Ga2Be6Cd27S35 [P1] / r2SCANh / formation energy -0.86 eV/atom
BaNd2Co2Si2 [I4/mmm] / r2SCAN+rVV10 / formation energy -0.52 eV/atom
BeZnTe2 [Pna2_1] / DFT-r2SCAN / formation energy -0.51 eV/atom
MgNaB13C [Ima2] / r2SCAN+rVV10 / formation energy -0.19 eV/atom
LaNi4Ru [P-62m] / DFT-r2SCAN / formation energy -0.15 eV/atom
double perovskite Ba2ScNbO6 [Fm-3m] / DFT-r2SCAN / formation energy -3.43 eV/atom
Ga6InNi8Zr [P4/mmm] / r2SCAN+rVV10 / formation energy -0.38 eV/atom
AgCu3Mo2Te8 [C2] / DFT-r2SCAN / formation energy -0.14 eV/atom
MoW2Sc [P4/nmm] / DFT-PBEsol / formation energy 0.01 eV/atom
TcHgTl6P8O16F16 [C2/m] / r2SCAN+rVV10 / formation energy -2.20 eV/atom
orthorhombic silicon(IV) sulfide [Ibam] / HSE06+D3 / formation energy -0.74 eV/atom; vs observed: formation enthalpy -250 kJ/mol (298 K, thermochemical tables)
Ba3SnS5 [P4/ncc] / r2SCAN+rVV10 / formation energy -1.85 eV/atom
Re2W4YSr2Na3O24 [I-4] / DFT-HSE06 / formation energy -2.33 eV/atom
ScTe2 [P-3m1] / DFT (LDA) / formation energy -0.92 eV/atom
GdSc30NbTe16S32 [P1] / r2SCAN+rVV10 / formation energy -1.89 eV/atom
B7AsO12 [P2_1/c] / DFT-r2SCAN / formation energy -2.36 eV/atom
V3Ca5O13 [P-6] / DFT-r2SCAN / formation energy -3.03 eV/atom
ordered Ba0.5Sr0.5PtO3 [Pmmn] / DFT-r2SCAN / formation energy -1.66 eV/atom
AlTi2Si3 [Amm2] / DFT-r2SCAN / formation energy -0.55 eV/atom
AgPrTe2 [P-42_1m] / r2SCAN+rVV10 / formation energy -1.07 eV/atom
TlTcO4 [I41/a] / r2SCAN+rVV10 / formation energy -1.47 eV/atom
Ta2C3 [I-43d] / DFT-r2SCAN / formation energy 0.17 eV/atom
Ca4Ga7AlO16 [Pm] / DFT-r2SCAN / formation energy -2.56 eV/atom
Bi6Cs2O3S6Cl2 [C2/m] / r2SCAN+rVV10 / formation energy -1.08 eV/atom
Hg2Pd6Ta3 [Immm] / r2SCAN+rVV10 / formation energy -0.33 eV/atom
InHfB [C2/m] / DFT-r2SCAN / formation energy -0.59 eV/atom
Zn2HfO4 [R-3] / DFT-HSE06 / formation energy -2.31 eV/atom
FeHfSi [P-62m] / DFT-r2SCAN / formation energy -0.68 eV/atom
Mo31SiO47N [P1] / r2SCAN+U / formation energy -1.90 eV/atom
rhombohedral yttrium oxide fluoride / DFT-r2SCAN / formation energy -4.21 eV/atom; vs observed: formation enthalpy -1235 kJ/mol, or -4.266 eV/atom (powder, 298 K, oxide melt drop solution calorimetry)
Sn2Cs4Te7 [C2] / r2SCAN+rVV10 / formation energy -0.80 eV/atom
AlRu11CrGe11 [P3] / DFT-r2SCAN / formation energy -0.29 eV/atom